First-principles data

Q: What does r2SCAN+rVV10 give for a (101)-oriented surface of cyclododecasulfur (sulfur)?
A: The surface energy is 0.12 J/m2.

Task: estimate the r2SCAN result for MnTi3Se6 (space group R-3).
Answer: volume 21.1 Å³/atom

Q: What does HSE06 give for Zn2NiTa2O8 (space group C2/c)?
A: The calculated band gap is 4.76 eV.

Task: estimate the r2SCAN+DMFT at 600 K with a fixed double counting result for trimanganese silicide (Mn3Si) (space group Fm-3m) (double counting: fixed, kelvin: 600, wavelength: 532).
Answer: reflectance at 532 nm by DMFT 63 %, absorption coefficient at 532 nm by DMFT 96.8 per μm, weight of the conductivity under 0.5 eV by DMFT, as a share of the bands' 65 %, solar absorptance of a metal's flat surface by DMFT 36 % and daylight transmittance of a metal's 10 nm film by DMFT 15 %

Task: estimate the r2SCAN result for Y2Ni3In5 (space group Cmc2_1).
Answer: bulk modulus 91 GPa

Task: estimate the HSE06 result for Na3BeAlSi2O8 (space group P2_12_12).
Answer: calculated least direct gap 6.22 eV

Q: What does r2SCAN+rVV10 give for NaGaTe2 (space group I4/mcm)?
A: The density is 5.10 g/cm³, the energy above competing phases is -3 meV/atom and the cohesive energy is 3.00 eV/atom.

Task: estimate the r2SCAN+U result for Cu2ZnO4 (space group I41/amd).
Answer: share of the heat-carrying phonons' scattering that is by four-phonon collisions at 300 K by the Boltzmann equation in r2SCAN+U 7.2 % and rise in the lattice thermal conductivity in r2SCAN+U at 300 K with one isotope of each element 4.3 %

Q: What does r2SCAN give for a (10-12)-oriented surface of YTi2N3 (space group P-3m1)?
A: The surface energy is 1.17 J/m2.

Q: What does Boltzmann equation in the hybrid HSE06, with O's mass set to 4 give for grattarolaite (Fe3O3(PO4)) (temperature: 300, mass of: O, mass: 4.0) (remark: without scattering by spins)?
A: The lattice thermal conductivity along b at 300 K by the Boltzmann equation in HSE06, with one element's mass changed is 9.79 W/(m K) and the lattice thermal conductivity along c at 300 K by the Boltzmann equation in HSE06, with one element's mass changed is 9.51 W/(m K).

Q: What does r2SCAN+rVV10 give for ZnInAlS4 (space group I-4)?
A: The volume is 22.3 Å³/atom.

Task: estimate the Boltzmann equation in r2SCAN result for MgHg2Te3 (space group Imm2) (temperature: 300).
Answer: mean lattice thermal conductivity at 300 K by the Boltzmann equation in r2SCAN 0.75 W/(m K), lattice thermal conductivity in r2SCAN at 300 K in the worst direction 0.606 W/(m K), ratio of the best direction's lattice thermal conductivity to the worst's at 300 K by the Boltzmann equation in r2SCAN 1.42, mean width of the phonons, as a share of their frequency, at 300 K by the Boltzmann equation in r2SCAN 6.88 % and share of the lattice thermal conductivity that is tunnelling between modes at 300 K by the Boltzmann equation in r2SCAN 10.66 %

Task: estimate the r2SCAN result for InGeO3 (space group P-31m).
Answer: volume 14.7 Å³/atom

Task: estimate the HSE06 result for Nd2SnTe (space group I41/amd).
Answer: volume 32.4 Å³/atom

Q: What does r2SCAN give for barium nickel tantalate (Ba3NiTa2O9) (space group P-3m1)?
A: The density is 7.98 g/cm³, the energy above competing phases is -49 meV/atom and the cohesive energy is 6.54 eV/atom.
Experimentally, Ba3NiTa2O9 (P-3m1) has a density of 8.017 g/cm³ (1:2 ordered hexagonal perovskite, theoretical density from lattice parameters).

Q: What does HSE06+D3 give for BiTeCl (space group P63mc)?
A: The energy of formation is -0.64 eV/atom.
When it is measured, the formation enthalpy is -165.2 kJ/mol (298 K, from decomposition vapour pressure data).

Q: What does r2SCAN give for the (11-24) surface of TbZrB4 (space group P6/mmm)?
A: The work function is 3.36 eV.

Task: estimate the r2SCAN result for Y2CF2 (space group P-3m1).
Answer: shear modulus 75 GPa and Young's modulus 187 GPa

Task: estimate the strained cells' stresses (r2SCAN) result for Ca4PBr5 (space group C2/m) (temperature: 300, bands: hse06, carriers: electrons, doping: 19).
Answer: longitudinal modulus, as AMSET was given it 43 GPa

Q: What does r2SCAN+rVV10 give for Sc3AuO (space group Imma) (temperature: 300) (remark: without scattering by electrons; metallic, and in good metals electrons carry most of the heat; the lattice part leaves out scattering by electrons, so may be too high)?
A: The lattice thermal conductivity in its best direction at 300 K by the Boltzmann equation in r2SCAN is 6.08 W/(m K), the mean lattice thermal conductivity with one isotope of each element at 300 K by the Boltzmann equation in r2SCAN is 5.70 W/(m K), the lattice thermal conductivity along a at 300 K by the Boltzmann equation in r2SCAN is 6.08 W/(m K), the lattice thermal conductivity along b at 300 K by the Boltzmann equation in r2SCAN is 5.18 W/(m K) and the lattice thermal conductivity along c at 300 K by the Boltzmann equation in r2SCAN is 5.83 W/(m K).

Q: What does r2SCAN+rVV10 give for Hf2Bi (space group C2/m) (NSP calculation)?
A: The volume is 22.9 Å³/atom.

Q: What does r2SCAN+rVV10 give for Cs6HfS4 (space group P6_3mc)?
A: The shear modulus is 8 GPa and the Young's modulus is 19 GPa.

Q: What does r2SCAN give for marcasite FeTe2 (space group Pnnm)?
A: The bulk modulus is 97 GPa.

Task: estimate the derived from displacements and Berry phases for the dielectric response (r2SCAN+U) result for Li4Mn3Fe(BO3)4 (space group P1).
Answer: mean frequency of the polar vibrations 260 cm⁻¹

Q: What does r2SCAN give for hcp magnesium (space group P6_3/mmc)?
A: The density is 1.79 g/cm³, the energy above competing phases is -1 meV/atom, the cohesive energy is 1.71 eV/atom and the states at Fermi level is 0.37 per eV per atom.
When it is measured, the density is 1.7 g/cm³ (hcp, 298 K) and the cohesive energy is 1.53 eV per atom (hcp, 0 K).

Q: What does HSE06+D3 give for rhombohedral antimony(III) telluride (space group R-3m) (temperature: 300)?
A: The lattice thermal conductivity in its best direction at 300 K by the Boltzmann equation in HSE06 is 2.40 W/(m K), the mean lattice thermal conductivity with one isotope of each element at 300 K by the Boltzmann equation in HSE06 is 2.06 W/(m K), the share of the heat-carrying phonons' scattering that is by four-phonon collisions at 300 K by the Boltzmann equation in HSE06 is 7.9 %, the free path beyond which half of the heat is carried at 300 K by the Boltzmann equation in HSE06 is 11.4 nm, the lattice thermal conductivity along a at 300 K by the Boltzmann equation in HSE06 is 2.40 W/(m K) and the lattice thermal conductivity along b at 300 K by the Boltzmann equation in HSE06 is 2.40 W/(m K).
As measured, it has a thermal conductivity of 0.96 W/(m K) (single crystal, in the basal plane, 298 K, lattice part, p-type).

Task: estimate the HSE06 result for Cd2SnSiN4 (space group Pmn2_1).
Answer: energy of formation -0.13 eV/atom

Task: estimate the r2SCAN result for double perovskite La2NiPtO6.
Answer: shear modulus 61 GPa and Young's modulus 162 GPa

Q: What does r2SCAN give for Mg3ScO4 (space group Cmmm)?
A: The largest atomic moment is 0.18 μB, the magnetisation is 0.00 T, the size of the spin polarisation at Fermi level is 0.00 % and the lead of parallel spins over the best other order is -7 meV per magnetic atom.

Task: estimate the r2SCAN result for a (103)-oriented surface of Zr4NiCu (space group I422) (NSP calculation).
Answer: surface energy 1.92 J/m2

Q: What does r2SCAN give for TaNi4Al3 (space group R-3m)?
A: The ratio of the second-greatest to the greatest of the three principal plasma energies is 1, the share of sunlight that a flat surface absorbs is 46 %, the transmittance of daylight through a film 10 nm thick is 28 %, the plasmonic quality −ε1/ε2 at 633 nm is 0.00, the reflectance at 633 nm is 50 % and the contrast of the reflectance between polarisations at 633 nm is 1 points.

Task: estimate the HSE06 result for TlLaSe2 (space group R-3m) (temperature: 300).
Answer: lattice thermal conductivity along c at 300 K by the Boltzmann equation in HSE06 0.65 W/(m K)